[DFT (PBEsol)] ε-iron monosilicide (space group P213), +1% biaxial strain in (111), no Poisson relaxation (remark: doubtful: the gap is so narrow that the bands may be crossed or inverted): calculated band gap = 0.13 eV [measured: unstrained FeSi (cubic B20, P213): band gap 0.07 eV (single crystal, 10 K, infrared reflectivity with Kramers-Kronig analysis)]
[revPBE] orthorhombic ordered Mg0.5Zn0.5F2 (space group Cmmm): calculated band gap = 4.86 eV
[PBE0@PBE] ZnCdSn2O6 (space group Cm): calculated band gap = 3.26 eV
[DFT-LDA] monoclinic ordered Ga0.5Al1.5O3 (space group Cm), +1.6% [001] uniaxial strain: calculated band gap = 3.73 eV [measured: Ga0.5Al1.5O3 (alloy, R-3c): band gap 7.88 eV (film, XPS energy-loss onset)]
[HSE03] WSnS4 (space group P-6m2): calculated band gap = 0.38 eV
[PBEsol+SOC] L12 TiZn3: calculated band gap = 0.00 eV
[r2SCAN meta-GGA] rhombohedral Cd1 Cr1 S1 Se1 (space group R3m): calculated band gap = 0.00 eV
[mBJ] orthorhombic Ge1 O8 Si1 Sn2 (space group Cmm2), +2% biaxial strain in (001), no Poisson relaxation: calculated band gap = 2.58 eV
[DFT (PBE)] θ-TaN (space group P-6m2), +3.6% uniaxial strain along [0001], other dimensions held: calculated band gap = 0.00 eV [measured: unstrained TaN (ε, hexagonal B35): band gap 0 eV (a metal, no gap)]
[PBE+D4] trigonal Au1 Cu2 I3 (space group P3m1), +2.4% [11-20] uniaxial strain: calculated band gap = 0.46 eV
[PBEsol+D3(BJ)] orthorhombic Cd2 Hg1 Se3 (space group Imm2): calculated band gap = 0.00 eV
[AM05] tetragonal C3 W1 Zr2 (space group I4/mmm): calculated band gap = 0.00 eV
[DFT (PBE)] HfPbGeSiO8 (space group P-1): calculated band gap = 1.29 eV
[PBE+D3(BJ)] trigonal Hf1 S5 Se5 Zr4 (space group P3m1) (remark: doubtful: the gap is so narrow that the bands may be crossed or inverted): calculated band gap = 0.14 eV
[DFT (PBE)] tetragonal lead titanium oxide: calculated band gap = 1.99 eV
[HSE06@PBE] ordered Mg0.5Cd0.5Cl2, 2D sheet: calculated band gap = 5.74 eV